Calculated properties

Ga3Al2As2P3 (space group Cm)
functional: LDA
energy of formation: -0.43 eV/atom

beta-Y2Si2O7 (space group C2/m), neutral Si monovacancy, simulation box of 33 atoms
functional: SCAN
net spin moment of the cell: 2 μB
largest spin moment on one atom: 0.818 μB

BaSrZrTiO6 (space group F-43m)
functional: HSE06+D3(BJ)
theoretical band gap: 3.95 eV

Ge2BiSbTe5 (space group R3m)
functional: optB88-vdW
theoretical widest gap near the Fermi level: 0.246 eV
theoretical gap between filled and empty levels: 0.246 eV

Al5GaP3As3 (space group P31m)
functional: GFN1-xTB (tight binding)
longitudinal speed of sound in a polycrystal: 5.808 km/s
transverse speed of sound in a polycrystal: 3.166 km/s
elastic Debye temperature: 377.1 K

InAs, (110)-oriented film, t ≈ 9 Å, outermost As atoms replaced with P
functional: PBE+D4
electron affinity: 4.17 eV

Ba2GeSe2Te2 (space group P2_1/m)
functional: r2SCAN
lattice constant a: 7.516 Å
lattice constant b: 7.264 Å
lattice constant c: 9.369 Å
density: 5.199 g/cm³
mean distance to the nearest neighbour: 2.702 Å
β of the conventional cell: 108.2 °
experiment: a = 7.321, b = 7.191, c = 9.285 Å (diffraction structure determination, on the paper's own axes)

wurtzite Si0.5Ge0.5 (11-20) (space group P6_3mc), slab thickness 7.8 Å, H-passivated
functional: HSE06@PBE
electron affinity: 2.77 eV

alpha-cristobalite-like CO2 (100), 4.1-Å-thick slab
functional: PBE
electron affinity: 3.27 eV

MgAl (space group R-3m)
functional: revPBE
density of states within about 0.2 eV of the Fermi level: 0.416 states/eV per atom
mean Fermi velocity: 11.78 10⁵ m/s

Ti4Al2CN (space group P-3m1), neutral Al vacancy, 32-atom cell, from the pure elements
functional: LDA
remark: doubtful: it includes the strain energy of another functional's geometry
defect formation energy: 3.31 eV

SnTe2 (space group I4_1/amd), neutral Sn-on-Te antisite, simulation box of 24 atoms
functional: r²SCAN+rVV10
density of states within about 0.4 eV of the Fermi level: 0.438 states/eV per atom

AgPdMn2As2 (space group P-4m2), (001) surface, 19.5 Å film
functional: PBE
remark: not the ground state; doubtful: it includes the strain energy of another functional's geometry
surface energy: 0.45 J/m2

niccolite (NiAs), (11-20) facet, 3.6-Å-thick slab
functional: revPBE+SOC
density of states within about 0.4 eV of the Fermi level: 0.545 states/eV per atom

ordered In0.75Ga0.25Se (space group Cm), atomically thin sheet, number of layers: 2
functional: HSE06@PBE
remark: doubtful
ionization energy: 6.12 eV

TeSe (space group P4/mmm)
functional: WC
density of states within about 0.4 eV of the Fermi level: 0.606 states/eV per atom